{"formula": "AlCdAsSe", "sg": "R3m", "xc": "LDA", "calculated smallest direct gap [eV]": 1.050}
{"formula": "SnS2", "sg": "Fd-3m", "xc": "optB88-vdW", "calculated smallest direct gap [eV]": 1.101, "observed": "SnS2 (CdI2 type (C6), P-3m1): smallest direct gap = 2.88 eV (direct transition, optical absorption)"}
{"formula": "CaTa2O6", "sg": "C2/m", "xc": "HSE06", "calculated smallest direct gap [eV]": 5.869}
{"formula": "Zn2STe", "sg": "R3m", "case": "sheared by +1.8% between the [0001] and [1-100] axes", "xc": "PBEsol", "calculated smallest direct gap [eV]": 0.278}
{"formula": "Ca3BaS4", "sg": "Cmmm", "xc": "HSE06", "calculated smallest direct gap [eV]": 3.232}
{"formula": "Al4P3As", "sg": "R3m", "case": "at p = 6 GPa", "xc": "HSE06", "calculated smallest direct gap [eV]": 2.944}
{"formula": "ZnCd2Se3", "sg": "P3m1", "xc": "B1WC", "calculated smallest direct gap [eV]": 1.497, "observed": "ZnCd2Se3 (alloy, P63mc): band gap = 1.99 eV (295 K, photoluminescence)"}
{"formula": "ZnSrBaTeO6", "sg": "Cm", "xc": "RS-DDH", "calculated smallest direct gap [eV]": 3.595}
{"formula": "kesterite SnZnAg2Te4", "case": "(001) biaxial strain, ε = +2.25%", "xc": "evGW0@r2SCAN", "calculated smallest direct gap [eV]": 0.771}
{"formula": "Al6P3AsSb2", "sg": "P3m1", "case": "ε_[0001] = -0.5%, uniaxial", "xc": "LDA", "remark": "doubtful: the gap is so narrow that the bands may be crossed or inverted", "calculated smallest direct gap [eV]": 0.081}
{"formula": "Sc2GeSe4", "sg": "Fd-3m", "xc": "DSH", "calculated smallest direct gap [eV]": 1.399}
{"formula": "Al2InNP2", "sg": "I-4m2", "case": "ε_[001] = -3%, uniaxial", "xc": "TPSSh", "calculated smallest direct gap [eV]": 1.190}
{"formula": "wurtzite MgTe", "sg": "P63mc", "case": "+3% shear strain between [11-20] and [1-100]", "xc": "revPBE0", "calculated smallest direct gap [eV]": 3.993, "observed": "unstrained MgTe (β, wurtzite, P63mc): band gap = 3.49 eV (direct)"}
{"formula": "Al3GaInN5", "sg": "R3m", "xc": "HISS", "calculated smallest direct gap [eV]": 2.994}
{"formula": "Pb2SrO2Br2", "sg": "C2/m", "case": "using the SrPb2O2Cl2 cell parameters", "xc": "mTASK", "calculated smallest direct gap [eV]": 3.914}
{"formula": "PdHfGe", "sg": "F-43m", "case": "using the TiPdGe cell parameters", "xc": "HSE06", "calculated smallest direct gap [eV]": 2.098}
{"formula": "InGa4P2As3", "sg": "R3m", "case": "-2.4% biaxial strain in the (0001) plane", "xc": "TASK", "calculated smallest direct gap [eV]": 1.719}
{"formula": "3R-MoS2", "sg": "R3m", "xc": "PBE0", "calculated smallest direct gap [eV]": 2.813}
{"formula": "La4Lu2O9", "sg": "P-3m1", "xc": "DD-RSH-CAM", "calculated smallest direct gap [eV]": 6.638}
{"formula": "CsBiS2", "sg": "R3m", "case": "on the lattice of TlBiS2", "xc": "r2SCAN", "calculated smallest direct gap [eV]": 1.683, "observed": "unstrained CsBiS2 (β, CsSbS2 type, P21/c): band gap = 1.43 eV"}
{"formula": "Al4CO4", "sg": "Cmc21", "case": "ε_[001] = +0.75%, uniaxial", "xc": "PBEsol", "calculated smallest direct gap [eV]": 3.877}
{"formula": "Mg4Na2Cs2SbAs3", "sg": "I4mm", "xc": "B1WC", "calculated smallest direct gap [eV]": 1.644}
{"formula": "Al3GaN4", "sg": "R3m", "case": "at p = 4 GPa", "xc": "r2SCAN", "calculated smallest direct gap [eV]": 3.820, "observed": "Al3GaN4 (alloy, P63mc): band gap = 5.2 eV (film, doped, 295 K, photoluminescence)"}
{"formula": "PbGeO4", "sg": "I41md", "case": "using the SnGeO4 cell parameters", "xc": "PBE0", "calculated smallest direct gap [eV]": 3.096}